Simulation summary

LDA gives Cs2Ge2Cl3Br3 [Cm] (+1.5% shear strain between [001] and [010]) a calculated electronic band gap of 0.24 eV.
SCAN gives AlNbO4 (aluminum niobate) [P21/c] a calculated electronic band gap of 2.01 eV.
In experiments on unstrained LiBiO3 (Pccn), the optical gap is 1.8 eV (diffuse reflectance). PBE0@PBE predicts that LiBiO3 (lithium bismuthate) [R-3c] (-1% biaxial strain in the (0001) plane) has a calculated electronic band gap of 2.24 eV.
rSCAN gives Ag3Bi [Pm-3m] a calculated electronic band gap of 0.00 eV.
PBE predicts that cubic lead zirconate has a calculated electronic band gap of 2.34 eV.
vdW-DF-C09 gives Ga4SiO8 [C2/m] (at 1.5 GPa) a calculated electronic band gap of 2.52 eV.
revPBE+D3(BJ) gives MgCd3Zn4O8 [P3m1] (+2% biaxial strain in the (0001) plane) a calculated electronic band gap of 0.63 eV.
When KHg (P-1) is measured, the band gap is 0 eV (a metal, no gap). r2SCAN gives KHg [P-1] a calculated electronic band gap of 0.00 eV.
In experiments on SnO2 (Pbcn), the band gap is 3.74 eV (film, optical transmission). HSEsol predicts that alpha-PbO2-type tin dioxide [Pbcn] has a calculated electronic band gap of 2.92 eV.
LDA gives NbSbBr [P-6m2] (+1% biaxial strain in the (0001) plane) a calculated electronic band gap of 0.00 eV.
Experimentally, CuScO2 (phase not stated) has a band gap of 3.5 eV. GW (G₀W₀@PBEsol) predicts that 2H-copper scandium oxide has a calculated electronic band gap of 3.48 eV.
PBEsol predicts that BaI2 (barium iodide) [Pnma] has a calculated electronic band gap of 3.13 eV.
PBEsol gives BaPbHf2O6 [P4/mmm] a calculated electronic band gap of 3.28 eV.
HSE06@PBE predicts that Sn3GeSi2N8 [Pm] (+1% biaxial strain in the (100) plane) has a calculated electronic band gap of 2.22 eV.
In experiments on CuGaO2 (Pna21), the optical gap is 1.47 eV (at an unstated temperature, by diffuse reflectance, on a powder). HSE06 predicts that CuGaO2 [Pna21] (-1.5% biaxial strain in the (100) plane) has a calculated electronic band gap of 1.34 eV.
r2SCAN predicts that Sr2MgBiO6 [Fm-3m] has a calculated electronic band gap of 0.00 eV.
PBEsol gives a two-dimensional (2D) nanosheet of GeNBr (on the lattice of TiNBr) a calculated electronic band gap of 1.29 eV.
PBE gives MgCdZrGeO6 [R3] a calculated electronic band gap of 3.14 eV.
Measurements on unstrained RbBr (NaCl structure, Fm-3m) find a band gap of 7.51 eV. r2SCAN predicts that B1 rubidium bromide (-1.5% biaxial strain in the (110) plane) has a calculated electronic band gap of 4.69 eV.
As measured, unstrained SrIr2 (Fd-3m) has a band gap of 0 eV (a metal, no gap). optB88-vdW predicts that SrIr2 [Fd-3m] (-3.6% uniaxial strain along [111]) has a calculated electronic band gap of 0.00 eV.
Experiment gives unstrained AlN (wurtzite, P63mc) a band gap of 6.2 eV (298 K). HSE06 predicts that wurtzite aluminum nitride (-0.75% uniaxial strain along [11-20]) has a calculated electronic band gap of 5.61 eV.
PBEsol gives FeCo2Ni [Pmm2] (on the lattice of FeCo2Pd) a calculated electronic band gap of 0.00 eV.
RPBE gives Ta2WMoC4 [Amm2] a calculated electronic band gap of 0.00 eV.
PBE gives Pb3ZrTi2O9 [P4mm] (+1% uniaxial strain along [110]) a calculated electronic band gap of 1.86 eV.